Compound & Space group & System & Method & Mean atomic volume [Å^3/atom] & experimental value \\
\hline
CN & F-43m, cubic & - & MS-PBEl & 6.2 & - \\
Cr3Ge & Pm-3n & -3% biaxial strain in the (111) plane & PET-OMAD-S (machine-learned potential) & 11.2 & - \\
C14H14Cl2N2OZn & P-1 & at 2 GPa & HSE06+D3(BJ) & 9.4 & C14H14Cl2N2OZn (P-1) at ambient pressure: volume 11.29 Å³/atom (293 K, diffraction) \\
PtCrMo2N & P4/mmm, tetragonal & - & MACE-MPA-0 (machine-learned potential) & 13.1 & - \\